DFT results

Crystal	Space group	Functional	Volume [Å³/atom]	measured
monoclinic Tl3InTiGeO10	P21/m	HSEsol	11.9	-
tetragonal strontium iridium oxide Sr2IrO4	I41/acd	DFT-r2SCAN	13.9	volume = 13.89 Å³/atom (diffraction)
monoclinic RuP2O6	C2/c	DFT-r2SCAN	12.0	-
monoclinic TlScO2(OH)2	Pm	r2SCAN+rVV10	11.4	-